Simulation summary

Compound, Space group, Case, observed, Theory, Remark, Result
SnF2, P42/mnm, -, -, r2SCAN, doubtful: it includes the strain energy of another functional's geometry, energy relative to the P212121 phase 178.9 meV/atom
MgZnTe2, P-4m2, -, -, PBEsol, -, calculated energy gap 1.55 eV
LuScTi2O7, C2/c, -, -, SevenNet-l3i5 (machine-learned potential), -, polycrystalline shear modulus in the Voigt-Reuss-Hill approximation 44.13 GPa; polycrystalline Young's modulus (Hill) 119.1 GPa; highest zone-center phonon frequency of the computed cell 858.1 cm⁻¹; energy relative to the C2 ordering 2.880 meV/atom; isotropic Poisson ratio (VRH) 0.350; longitudinal acoustic velocity (polycrystalline average) 6.413 km/s
Bi, Pmma, started as P2/m, Bi (R-3m): volume = 35.39 Å³/atom (diffraction), PET-MAD-S 1.6 (machine-learned potential), doubtful, atomic volume 34.5 Å^3/atom
VSSe, -, two-dimensional structure, -, HSE06, "doubtful: the run may have ended in a false, metastable or unconverged electronic or spin state", calculated energy gap 0.00 eV
Li4PdCdGa2, R3m, -, -, PBE, -, enthalpy of formation -0.41 eV atom⁻¹
HfTaSi4, Pmma, -, -, PBE, -, mean density of states in a window of roughly ±0.4 eV centred on EF 0.378 states/eV per atom
Co3Ni2Si10, I4/mmm, -, -, LDA (VWN), -, mean density of states in a window of roughly ±0.4 eV centred on EF 0.219 states/eV per atom
rock-salt YSb, -, on the lattice of YBi, -, MACE-MPA-0 (machine-learned potential), -, longitudinal acoustic velocity (polycrystalline average) 4.011 km/s; aggregate shear-wave velocity VS 2.398 km/s; Debye temperature from elastic wave velocities 248.8 K
Cd5Zn3S4Se4, Cm, -, -, PET-MAD-S 1.6 (machine-learned potential), -, enthalpy of formation -0.81 eV atom⁻¹
NbMo2ReS8, P-6m2, -0.75% biaxial strain in the (0001) plane, -, PBE+D3(BJ), -, a-axis lattice constant 3.177 Å; c-axis length 23.76 Å; crystal density 5.815 g/cc; average nearest-neighbor distance 2.409 Å; shortest Mo–neighbor distance in the first coordination shell 2.403 Å; maximum first-shell Mo–neighbour separation r_max 2.409 Å
GaAlP2, R3m, +3% biaxial strain in the (11-20) plane, -, PBE, -, mh* (harmonic average over directions) 0.261 m₀; ΔE vs. the undeformed cell 19.25 meV/atom; ⟨σ∥⟩ (tension positive) 4.815 GPa
LaAlNb2O8, C2, -, -, LDA, -, crystal density 5.363 g/cc; average nearest-neighbor distance 1.906 Å; a-axis lattice constant 6.660 Å; b-axis lattice constant 11.27 Å; c-axis length 4.898 Å; conventional-cell β 126.1 °
In3GaP4, Pmm2, -1.5% biaxial strain in the (001) plane, "In0.75Ga0.25P (P63mc): band gap = 1.6 eV (nanostructure, 10 K, photoluminescence assigned to band-to-band emission)", HSE06@PBE, -, calculated lowest direct band-gap energy E_dir 1.607 eV
SnHfO4, Pnc2, -, -, PBEsol, without LO-TO splitting, ω_max(Γ) 753 cm⁻¹
SnGeO4, Cmmm, +1.2% uniaxial strain along [010], -, rigid-ion Morse (force field), -, lowest zone-centre optic mode frequency (negative when imaginary) 159.7 cm⁻¹
hcp Fe, P63/mmc, "+1.5% biaxial strain in the (0001) plane, other dimensions held", -, PET-MAD-S 1.6 (machine-learned potential), without LO-TO splitting, ω_max(Γ) 291 cm⁻¹
rutile VO2, P42/mnm, +1.6% biaxial strain in the (001) plane, -, WC, -, mean density of states in a window of roughly ±0.2 eV centred on EF 0.502 states/eV per atom; spin polarization near the Fermi level 85.85 %; highest spin magnetic moment among all atomic sites 0.991 μ_B
CdZnSeTe, Ima2, -, -, HSE06@PBE, -, calculated energy gap 1.05 eV
stishovite (SiO2), P42/mnm, at 2 GPa, "SiO2 (P42/mnm) at ambient pressure: a = 4.179, c = 2.665 Å (powder); SiO2 (stishovite, P42/mnm) at ambient pressure: density = 4.291 g/cm³", PBEsol, -, a-axis lattice constant 4.183 Å; c-axis length 2.680 Å; crystal density 4.256 g/cc; average nearest-neighbor distance 1.766 Å; shortest O–neighbor distance in the first coordination shell 1.766 Å; maximum first-shell O–neighbour separation r_max 1.808 Å
Cd3S2Se, P3m1, +0.75% biaxial strain in the (0001) plane, -, PBE0@PBE, -, calculated lowest direct band-gap energy E_dir 2.204 eV
TaVSe5, I4mm, -, -, MACE-MPA-0 (machine-learned potential), without LO-TO splitting, ω_max(Γ) 278 cm⁻¹
Ta2Nb2CN3, P-6m2, "+1.6% biaxial strain in the (0001) plane, other dimensions held", -, PBE, -, ⟨σ∥⟩ (tension positive) 9.829 GPa
Y2In3AlN6, Cm, -, -, AM05, -, electron effective mass m* 0.10 m₀